Simulation summary

PBEsol run on barium gold selenide (BaAu2Se2) (#139) finished: bulk elastic modulus = 68 GPa
rev-vdW-DF2 run on Ni2Cl3Br (C2/m), +3% biaxial strain in the (001) plane, other dimensions held finished: mean nearest-neighbour (NN) spacing = 2.440 Å, shortest Ni–neighbor distance in the first coordination shell = 2.418 Å, distance from nickel to the furthest atom in its first coordination sphere = 2.536 Å
PET-OMat-S (machine-learned potential) run on molybdenum rhenium selenide (MoReSe4), two-dimensional crystal, -1.5% equibiaxial in-plane strain finished: strain energy = 3.934 meV atom⁻¹, average in-plane stress (tensile positive) = -1.380 N/m
PBE run on WMo (Ama2), +2.4% biaxial strain in the (010) plane finished: density of states within about 0.2 eV of the Fermi energy = 0.515 states/eV per atom, strain energy = 24.30 meV atom⁻¹, average of the two in-plane principal stresses (tension taken as positive) = 9.780 GPa
PBEsol run on MgGeSi2O7 (#5) finished: theoretical direct gap Eg,dir = 3.736 eV
LDA run on CoNiSi4 (C2/m), +3% biaxial strain in the (001) plane finished: mean atomic volume = 12.8 Å³/atom
PBEsol run on Ru2P (Pnma), -1% biaxial strain in the (001) plane finished: distance from ruthenium to the furthest atom in its first coordination sphere = 2.444 Å, strain along the (001) plane normal = 1.190 %
r²SCAN run on cadmium gallium oxide (Cd2Ga2O5) (#164), at p = 4 GPa finished: theoretical direct gap Eg,dir = 1.429 eV
r2SCAN+rVV10 run on tin zirconium selenide (Sn4ZrSe10) (#164), fixed Sn4GeSe10 cell finished: theoretical band gap = 0.47 eV
RPBE run on titanium iron tin carbide (Ti2Fe4SnC) (#123) (remark: doubtful) finished: density of states within about 0.2 eV of the Fermi energy = 0.270 states/eV per atom
MACE-MPA-0 (machine-learned potential) run on rock-salt CrN (#225) (remark: not the ground state) finished: mean atomic volume = 8.7 Å³/atom; vs measured: volume = 8.92 Å³/atom (diffraction)
r²SCAN run on HfSnS2Te2, sheet, +3% uniaxial strain in its plane, at right angles to a shortest lattice vector finished: theoretical band gap = 0.00 eV
r²SCAN run on hafnium tungsten molybdenum nitride (Hf2WMo3N6) (#156), -0.75% biaxial strain parallel to (0001) finished: strain along the (0001) plane normal = 0.441 %
r2SCAN+D3(BJ)-ATM run on 2H-SnS2 (P-3m1) finished: mean atomic volume = 23.2 Å³/atom
GFN1-xTB (tight binding) run on platinum nickel silicide (PtNi7Si8) (#8), -1.5% uniaxial strain parallel to [010] (remark: doubtful: it relaxed to a cell whose proportions differ from the given one's by over 8%) finished: mean atomic volume = 14.2 Å³/atom
PBEsol run on magnesium zinc oxide (Mg3ZnO4) (#123) finished: E_form = -2.43 eV/atom
GLLB-SC run on magnesium zinc oxide (Mg2ZnO3) (#139), +0.8% biaxial strain parallel to (001) finished: theoretical band gap = 4.55 eV
PET-OMat-S (machine-learned potential) run on Ge2SbVO6 (#38) finished: mean atomic volume = 17.0 Å³/atom
PBEsol run on barium lanthanum tantalum oxide (Ba2LaTaO6) (#12), +2% biaxial strain parallel to (001) finished: lattice parameter along the a axis = 10.70 Å, b-axis lattice constant = 6.184 Å, unit cell dimension c = 6.114 Å, ρ = 7.033 g/cm³, mean nearest-neighbour (NN) spacing = 2.177 Å, shortest Ta–neighbor distance in the first coordination shell = 2.006 Å
HSE06 run on BiSbS3, two-dimensional crystal finished: theoretical band gap = 1.42 eV
LDA run on WNbS3Te (#156) finished: density of states within about 0.2 eV of the Fermi energy = 0.722 states/eV per atom
vdW-DF-cx run on cubic diamond (C) (remark: without LO-TO splitting) finished: highest Γ-point phonon frequency = 1309 cm-1; vs measured: highest zone-centre phonon = 1332 cm⁻¹ (diamond, single crystal, Raman)
r²SCAN run on ilmenite-type MnNiO3, +4.5% uniaxial strain parallel to [1-100] (remark: not the ground state) finished: max. atomic spin moment ms = 3.056 Bohr magnetons; vs measured: unstrained MnNiO3 (R-3): ordered moment = 2.2 μB (for Mn, neutron diffraction)
r²SCAN run on cubic perovskite KNiF3 (Pm-3m), +0.75% biaxial strain in the (001) plane (remark: not the ground state) finished: max. atomic spin moment ms = 1.801 Bohr magnetons, strain energy = 0.561 meV atom⁻¹, average of the two in-plane principal stresses (tension taken as positive) = 1.367 GPa; vs measured: unstrained KNiF3 (cubic, Pm-3m): ordered moment = 2.2 μB (for Ni, 4.2 K)
PET-OMat-S (machine-learned potential) run on Co2AgPd intermetallic (#10) finished: bulk elastic modulus = 147 GPa
PBEsol run on TiSiC2 (#160), +2% biaxial strain parallel to (0001) finished: wavenumber of the lowest-lying optical phonon at the Brillouin zone centre (negative if imaginary) = 175.3 cm-1, one-third of the trace of the high-frequency dielectric tensor = 13.10, static refractive index n(0) averaged over directions = 3.620
HSEsol run on Re2STe3 (#164) finished: theoretical band gap = 0.00 eV
r²SCAN run on tin carbide (SnC) (#160), +0.75% biaxial strain parallel to (0001) (remark: doubtful: it includes the strain energy of another functional's geometry) finished: strain energy = 5.597 meV atom⁻¹
LDA run on wurtzite GaP (remark: without LO-TO splitting) finished: highest Γ-point phonon frequency = 374 cm-1; vs measured: GaP (zinc blende, F-43m): highest zone-centre phonon = 367 cm⁻¹ (Raman spectroscopy)
PBE0@PBE run on tungsten oxide (WO2) (#160) finished: theoretical band gap = 2.42 eV
r²SCAN run on niobium vanadium sulfide (NbVS5) (#31) (remark: doubtful: it relaxed to a cell whose proportions differ from the given one's by over 8%) finished: mean atomic volume = 27.4 Å³/atom
PBE run on orthorhombic PdGe finished: E_form = -0.46 eV/atom